| crystal | symmetry | system | functional | result | measured |
|---|---|---|---|---|---|
| 2H-SnS<sub>2</sub> | P-3m1, No. 164 | biaxially strained by -1.6% in the (10-10) plane | BEEF-vdW | calculated lowest direct band-gap energy E<sub>dir</sub> 1.885 eV | unstrained SnS2 (P-3m1): smallest direct gap 2.88 eV (optical measurement) |
| potassium silver zirconium selenide K<sub>2</sub>Ag<sub>2</sub>ZrSe<sub>4</sub> | C2/m, No. 12 | - | r2SCANh | calculated lowest direct band-gap energy E<sub>dir</sub> 0.875 eV | - |
| ordered CuIn<sub>0.5</sub>Ga<sub>0.5</sub>S<sub>2</sub> | I-4, No. 82 | - | r2SCAN0 | calculated lowest direct band-gap energy E<sub>dir</sub> 4.111 eV | - |
| potassium magnesium zirconium sulfide K<sub>2</sub>MgZrS<sub>4</sub> | P2/m, No. 10 | - | GW (G₀W₀@HSE06) | calculated lowest direct band-gap energy E<sub>dir</sub> 2.904 eV | - |
| lithium zinc silicide Li<sub>2</sub>ZnSi | F-43m, No. 216 | - | evGW@r2SCAN | calculated lowest direct band-gap energy E<sub>dir</sub> 1.683 eV | - |
| Rb2TaSBr5 | I4mm | - | RS-DDH | calculated lowest direct band-gap energy E<sub>dir</sub> 3.954 eV | - |
| BaSrH<sub>3</sub>Br | C2/m, No. 12 | - | GLLB-SC | calculated lowest direct band-gap energy E<sub>dir</sub> 4.671 eV | - |
| rocksalt CaO | Fm-3m, No. 225 | - | hybrid DFT (HSE06) | calculated lowest direct band-gap energy E<sub>dir</sub> 5.683 eV | smallest direct gap 6.88 eV (NaCl structure, 2 K, at X) |
| 2H-WTe2 | P63/mmc | - | evGW0@r2SCAN | calculated lowest direct band-gap energy E<sub>dir</sub> 1.384 eV | - |
| PtS | P42/m | -3% uniaxial strain along [110] | TPSSh | calculated lowest direct band-gap energy E<sub>dir</sub> 0.983 eV | PtS (tetragonal, B17, P42/mmc): band gap 0.64 eV (polycrystal, thermal gap, p-type) |
| SrO2 | Cmcm | -1% biaxial strain in the (001) plane | DFT (PBEsol) | calculated lowest direct band-gap energy E<sub>dir</sub> 3.010 eV | - |
| silver rhodium sulfide AgRhS<sub>2</sub> | P3m1, No. 156 | - | DFT (r2SCAN) | calculated lowest direct band-gap energy E<sub>dir</sub> 1.062 eV | - |
| YGa2AlN4 | Pmm2 | - | DD-PBE0 | calculated lowest direct band-gap energy E<sub>dir</sub> 3.385 eV | - |
| rubidium selenide Rb<sub>2</sub>Se | Fdd2, No. 43 | at the lattice parameters of Cs<sub>2</sub>Se | PBEsol+D3 | calculated lowest direct band-gap energy E<sub>dir</sub> 1.587 eV | - |
| rutile SnO<sub>2</sub> | - | strained +3% in shear between [001] and [110] | HSEsol | calculated lowest direct band-gap energy E<sub>dir</sub> 2.666 eV | SnO2 (P42/mnm): band gap 3.6 eV (n-type) |
| copper zinc tin sulfide Cu<sub>2</sub>ZnSnS<sub>4</sub> | I-4, No. 82 | +3% [001] uniaxial strain | HSE12s | calculated lowest direct band-gap energy E<sub>dir</sub> 1.722 eV; strain-induced change in total energy 3.011 meV atom⁻¹; applied uniaxial stress (σ > 0 for tension) 1.636 GPa | - |